DFT results

CaAuSb (space group P63mc); HSE06; theoretical band gap: 0.0 eV
Li2CdSnSe4 (space group Pmn21); HSEsol; theoretical minimum direct band gap: 2.26 eV; theoretical electronic band gap Eg with SOC included: 2.14 eV; crystal density: 4.56 g/cc; formation energy with respect to competing phases: -20 meV per atom [lab value: Li2CdSnSe4 (Pna21): band gap = 2.2 eV (powder, diffuse reflectance); Li2CdSnSe4 (orthorhombic): density = 4.511 g/cm³ (calculated from X-ray cell)]
LiGdO2 (space group P21/c); HSE06; heat of formation: -2.9 eV/atom
As2TeSe2 (space group Cmc21); r²SCAN+rVV10; volume: 29 Å³/atom
CoF2 (space group P-3m1); r²SCAN+U; largest atomic magnetic moment: 2.66 μ_B; saturation magnetization: 0.50 T; ferromagnetic stabilization energy relative to the lowest competing magnetic order: -12 meV per magnetic atom [lab value: CoF2 (P42/mnm): ordered moment = 2.57 μB (for Co, at a low temperature)]
ε-Cu3Sb; r2SCAN; heat of formation: 0.1 eV/atom [lab value: Cu3Sb (phase not stated): formation enthalpy = -2.5 kcal/mol (298 K)]
Sc6OsTe2 (space group P-62m); r2SCAN; magnetization M: 0.0 μB/atom
Si4BiAs5 (space group P-3m1); r²SCAN+rVV10; volume: 25 Å³/atom
Li2FeBO4 (space group I212121); r²SCAN+U; volume: 9 Å³/atom
Rb2AgAuI6 (space group P21); HSE06; theoretical band gap: 1.0 eV
Tl3Cr4O12 (space group R3); the learned potential PET-OMATPES, at its own relaxed structure and not DFT's; equilibrium volume predicted by a machine-learned interatomic potential: 16.36 Å³/atom; ML-potential energy of formation for structures optimised with the same potential: -1.705 eV/atom; ΔE_MLIP vs. competing phases (all phases MLIP-relaxed): 53 meV per atom
Sb4Si3O12 (space group P-43m); PBE; heat of formation: -1.9 eV/atom
Rb13Fe4O17 (space group P1); r²SCAN+U; theoretical minimum direct band gap: 0.50 eV
ordered Ba0.5Ca0.5P3 (space group P1); r2SCAN; volume: 23 Å³/atom
KAg3TiTe4 (space group P-43m); r2SCAN; magnetization M: 0.0 μB/atom
La2Zn2I (space group P63/mmc); PBE; volume: 29 Å³/atom
Ca14Fe4O19 (space group C2/m); r²SCAN+U; volume: 13 Å³/atom
K6OSeI2 (space group Fm-3m); r2SCAN; crystal density: 2.61 g/cc; formation energy with respect to competing phases: 65 meV per atom; cohesive energy per atom: 2.68 eV/atom
Li4HfO4 (space group Cmcm); HSE06; magnetization M: 0.0 μB/atom
BiMnRuO6 (space group P312); r2SCAN; crystal density: 6.99 g/cc; formation energy with respect to competing phases: -50 meV per atom; cohesive energy per atom: 4.70 eV/atom
NdReB2O8 (space group P-1); r²SCAN+rVV10; modulus of elasticity in shear: 24 GPa; Young modulus: 60 GPa
ZnAu2SnTe4 (space group I-4), no spin; r²SCAN+rVV10; crystal density: 7.30 g/cc; cohesive energy per atom: 3.01 eV/atom; density of states at the Fermi level: 0.021 per eV per atom
KPt4Ge2 (space group Cmmm); r2SCAN; heat of formation: -0.4 eV/atom
Cu2CrO5 (space group I41/a); r2SCAN; theoretical minimum direct band gap: 0.94 eV